Computed values

MACE-MPA-0 (machine-learned potential) run on RbCaYTe3 (space group Cmcm) finished: atomic volume = 40 Å³ per atom
DFT-r2SCAN run on AgTaO3 (space group R-3c) finished: theoretical VBM–CBM gap = 2.1 eV
MACE-MPA-0 (machine-learned potential) run on HfVSiGe (space group Pmm2) (remark: doubtful: it relaxed to a cell whose proportions differ from the given one's by over 8%) finished: bulk modulus B0 = 114 GPa
DFT (LDA) run on InBiPBr, 2D form, bilayer, one layer rotated by 180°, Bi directly above Br (remark: doubtful) finished: work function φ = 5.4 eV
PBEsol+D3(BJ) run on B3 aluminum monophosphide finished: directional harmonic mean hole mass ⟨1/mh*⟩⁻¹ = 0.350 mₑ
SCAN run on GaSbAl2N2As2 (space group P3m1), 2 + 2 superlattice finished: density of states within about 0.4 eV of the Fermi energy = 0.099 states/eV per atom
DFT-PBEsol run on TaHfVC2 (space group R3m) (remark: doubtful) finished: density of states within about 0.4 eV of the Fermi energy = 0.386 states/eV per atom
SevenNet-l3i5 (machine-learned potential) run on cubic LaAlO3 (space group Pm-3m) finished: atomic volume = 11 Å³ per atom [experiment: volume = 11.08 Å³/atom (diffraction)]
PET-OMAD-S (machine-learned potential) run on K2AgAs (space group Cmcm) finished: formation energy from the elements = -0.4 eV/atom
GFN1-xTB (tight binding) run on ZrWSSe3 (space group P-3m1), 2 + 2 superlattice (remark: doubtful: it relaxed to a cell whose proportions differ from the given one's by over 8%) finished: atomic volume = 21 Å³ per atom
DFT (LDA) run on Al2SbAs (space group P-4m2), 2 + 2 superlattice finished: theoretical VBM–CBM gap = 1.2 eV
PET-MAD-S 1.6 (machine-learned potential) run on TaNbC2 (space group P-6m2) finished: bulk modulus B0 = 227 GPa
DFT-HSE06 run on rhombohedral BiAlO3 finished: theoretical VBM–CBM gap = 4.0 eV
DFT-PBEsol run on Ga2Al2AsP2Sb (space group Pm) finished: atomic volume = 23 Å³ per atom
DFT-PBEsol run on BST 50/50 (space group P4/mmm), 1/1 superlattice (remark: doubtful) finished: directional harmonic mean hole mass ⟨1/mh*⟩⁻¹ = 1.125 mₑ
DFT (LDA) run on KTlTeCl6 (space group F-43m), 1 + 1 superlattice finished: average electron effective mass = 0.42 mₑ
rev-vdW-DF2 run on WSe2, sheet, two layers, turned 180°, Se over Se finished: ionisation energy = 5.3 eV
DFT-PBE run on Hg4S3Se (space group Amm2) finished: crystal density = 7.259 g/cm3, mean nearest-neighbour (NN) spacing = 2.611 Å, unit cell dimension a = 4.288 Å, b = 8.588 Å, average distance between Hg and its 4 nearest neighbours = 2.629 Å
DFT (LDA) run on MoSeTe, 2D form, parallel-stacked bilayer, Se on top of Te (remark: doubtful) finished: ionisation energy = 4.4 eV
r²SCAN+rVV10 run on CoO2, sheet, two layers, parallel, O over O finished: density of states within about 0.2 eV of the Fermi energy = 0.650 states/eV per atom, spin polarization P close to the Fermi level = -99.52 %, largest on-site spin moment = 0.721 μB
r²SCAN+rVV10 run on WMoSe4 (space group P-6m2) finished: Hill shear modulus = 36.40 GPa, isotropic Young's modulus in the Voigt–Reuss–Hill (VRH) scheme = 88.17 GPa, elastic stiffness coefficient c11 = 194.2 GPa, elastic stiffness coefficient c12 = 44.37 GPa, elastic stiffness coefficient c13 = 11.11 GPa, elastic stiffness coefficient c33 = 47.72 GPa
HSE06@PBE run on Ga2SeS, sheet (remark: doubtful) finished: ionisation energy = 6.4 eV
PW91 run on Zn3S2Se (space group R3) finished: theoretical VBM–CBM gap = 1.8 eV
PET-MAD-S 1.6 (machine-learned potential) run on Hf3ZrSiCN2 (space group P1), 2/2 superlattice finished: atomic volume = 14 Å³ per atom